Calculated properties

compound & symmetry & case & theory & remark & result & experiment \\
\hline
InGaSb2 & P3m1 & - & PET-OMat-S (machine-learned potential) & - & V/N 33.4 A^3/atom & - \\
MoCrN & P4/nmm & - & DFT-PBE & - & DOS within ~0.2 eV of E$_F$ 0.560 states/eV per atom & - \\
Sr2TiNbO6 & P4/mmm & +0.5% uniaxial strain along [100] & DFT-PBE & - & V/N 12.9 A^3/atom & - \\
Ni5Ga3 & Cmmm & +2% uniaxial strain along [001] & PET-OMAD-S (machine-learned potential) & - & V/N 11.5 A^3/atom & unstrained Ni5Ga3 (Cmmm): volume = 11.92 Å³/atom (diffraction) \\
CrVP2 & Imm2 & - & DFT-PBE & - & ΔH$_f$ -0.66 eV atom⁻¹ & - \\
ZnS & No. 225 & 12 GPa & PBE+D3(BJ) & doubtful & DOS within ~0.2 eV of E$_F$ 0.108 states/eV per atom & - \\
GaS & - & free-standing 2D crystal & DFT (r2SCAN) & - & ionization potential 6.51 eV & - \\
MoW$_2$VSi$_8$ & No. 123 & - & PET-OMat-S (machine-learned potential) & - & bulk modulus B$_0$ 199 GPa & - \\
Ga$_2$ZrSc & No. 47 & (001) biaxial strain, ε = +2% & MACE-MPA-0 (machine-learned potential) & - & V/N 19.2 A^3/atom & - \\
CsInSeTe & Pmm2 & on the lattice of CsBiSeTe & PBE0 & - & calculated band gap 1.44 eV & - \\
ordered MgGe$_{0.5}$Si$_{0.5}$N$_2$ & No. 4 & - & PBE+D3 & doubtful: it includes the strain energy of another functional's geometry & ΔH$_f$ -1.07 eV atom⁻¹ & - \\
Er & No. 225 & under uniaxial strain of +1.6% in the [001] direction & DFT-PBEsol & - & V/N 30.4 A^3/atom & unstrained Er (P63/mmc): volume = 30.50 Å³/atom (43 K, diffraction) \\